Simulation summary

With DFT (r2SCAN), we obtain for Rh3Si2 (P-3m1) an electronic DOS in a window of about ±0.2 eV centered on the Fermi energy of 0.229 states/eV per atom. With rVV10, we obtain for trigonal Bi3Al2In (P3m1) (on the lattice of InAl2Sb3) (remark: doubtful) an electronic DOS in a window of about ±0.2 eV centered on the Fermi energy of 0.500 states/eV per atom. With DFT (PBE), we obtain for cubic NiSi (Fm-3m) an electronic DOS in a window of about ±0.2 eV centered on the Fermi energy of 0.590 states/eV per atom, a Fermi velocity averaged over the Fermi surface of 7.929 10⁵ m/s and an energy relative to the P213 phase of 420.7 meV per atom. With DFT (PBE), we obtain for rhombohedral PtRh (R-3m) (-1.6% biaxial strain in the (0001) plane) an electronic DOS in a window of about ±0.2 eV centered on the Fermi energy of 1.757 states/eV per atom, a Fermi velocity averaged over the Fermi surface of 4.152 10⁵ m/s and a mean in-plane normal stress in the tension-positive convention of -7.911 GPa. Calculations on trigonal AlCo2Si2 (P-3m1) (+3.38% shear strain between [11-20] and [0001]) with DFT (PBEsol) yield an electronic DOS in a window of about ±0.2 eV centered on the Fermi energy of 0.304 states/eV per atom. With DFT (PBEsol), we obtain for orthorhombic BiAuS2 (Amm2) an electronic DOS in a window of about ±0.2 eV centered on the Fermi energy of 0.209 states/eV per atom and a Fermi velocity averaged over the Fermi surface of 8.115 10⁵ m/s. Calculations on W4Mo3 (C2/m) (+1.5% uniaxial strain along [001]) with DFT (PBEsol) yield an electronic DOS in a window of about ±0.2 eV centered on the Fermi energy of 0.532 states/eV per atom, a strain energy of 3.282 meV per atom and a uniaxial tensile stress (negative in compression) of 4.911 GPa. Calculations on tetragonal Al2Mn3La3C2 (P-4m2) (at 8 GPa) with DFT (LDA) yield an electronic DOS in a window of about ±0.2 eV centered on the Fermi energy of 0.851 states/eV per atom, a spin polarisation near the Fermi level of -6.66 % and a maximum spin magnetic moment on a single atom of 2.708 μB. With DFT (PBE), we obtain for Heusler SnFe2Ti (Fm-3m) (-0.5% biaxial strain in the (001) plane) (remark: doubtful) an electronic DOS in a window of about ±0.2 eV centered on the Fermi energy of 0.109 states/eV per atom. With DFT (PBE), we obtain for hexagonal NbLiNCl (P-6m2) an electronic DOS in a window of about ±0.2 eV centered on the Fermi energy of 0.537 states/eV per atom. Experimentally, NiZr2 (I4/mcm) has a melting point of 1383 K (solidus and liquidus determinations). With DFT (r2SCAN), we obtain for C16 NiZr2 an electronic DOS in a window of about ±0.2 eV centered on the Fermi energy of 0.935 states/eV per atom and a melting temperature of 1236 K. Calculations on tetragonal GaBa2SbO6 (P4/mmm) with WC (remark: doubtful) yield an electronic DOS in a window of about ±0.2 eV centered on the Fermi energy of 0.033 states/eV per atom. With DFT (LDA), we obtain for monoclinic PtIrGeSi (Pm) (+3% biaxial strain in the (001) plane) an electronic DOS in a window of about ±0.2 eV centered on the Fermi energy of 0.196 states/eV per atom. Calculations on hexagonal InSc2 (P63/mmc) with vdW-DF-cx yield an electronic DOS in a window of about ±0.2 eV centered on the Fermi energy of 1.345 states/eV per atom. Calculations on rhombohedral CdCaLi4Ge2 (R-3m) (+2% biaxial strain in the (0001) plane) with revTPSS yield an electronic DOS in a window of about ±0.2 eV centered on the Fermi energy of 0.236 states/eV per atom. Calculations on orthorhombic SnCuInAg (Pmn21) (+2.4% shear strain between [100] and [010]) with DFT (PBEsol) yield an electronic DOS in a window of about ±0.2 eV centered on the Fermi energy of 0.358 states/eV per atom, a strain energy of 1.165 meV per atom and a shear stress τ of 0.720 GPa. With DFT (r2SCAN), we obtain for PtGe4 (Ccce) an electronic DOS in a window of about ±0.2 eV centered on the Fermi energy of 0.184 states/eV per atom. In the lab, unstrained Co3La2 (Cmce) shows an ordered moment of 0.35 μB (powder, for Co, neutron diffraction). With DFT (PBE), we obtain for orthorhombic Co3La2 (Cmce) (+2% biaxial strain in the (001) plane) an electronic DOS in a window of about ±0.2 eV centered on the Fermi energy of 0.952 states/eV per atom, a spin polarisation near the Fermi level of -28.97 %, a maximum spin magnetic moment on a single atom of 0.828 μB, a strain energy of 1.233 meV per atom and a mean in-plane normal stress in the tension-positive convention of 0.559 GPa. With WC, we obtain for cubic PdZr (Pm-3m) (on the lattice of TiPd) an electronic DOS in a window of about ±0.2 eV centered on the Fermi energy of 1.040 states/eV per atom and a Fermi velocity averaged over the Fermi surface of 5.620 10⁵ m/s. With WC, we obtain for tetragonal Ta2Si (I4/mcm) an electronic DOS in a window of about ±0.2 eV centered on the Fermi energy of 0.572 states/eV per atom. Calculations on rhombohedral TaHfC2 (R-3m) with DFT (PBEsol) yield an electronic DOS in a window of about ±0.2 eV centered on the Fermi energy of 0.277 states/eV per atom and a Fermi velocity averaged over the Fermi surface of 7.494 10⁵ m/s. Calculations on triclinic CuAl (P-1) with r²SCAN+D4 yield an electronic DOS in a window of about ±0.2 eV centered on the Fermi energy of 0.201 states/eV per atom. Calculations on rhombohedral Ni4GeSi3 (R3) (-0.5% biaxial strain in the (0001) plane) with DFT (PBE) yield an electronic DOS in a window of about ±0.2 eV centered on the Fermi energy of 0.363 states/eV per atom, a strain energy of 0.445 meV per atom and a mean in-plane normal stress in the tension-positive convention of -1.199 GPa. Calculations on NdFeNi4 (P-6m2) (-2.4% uniaxial strain along [0001]) with DFT (PBEsol) yield an electronic DOS in a window of about ±0.2 eV centered on the Fermi energy of 2.302 states/eV per atom, a spin polarisation near the Fermi level of 33.78 %, a maximum spin magnetic moment on a single atom of 2.843 μB, a strain energy of -13.11 meV per atom and a uniaxial tensile stress (negative in compression) of -5.691 GPa.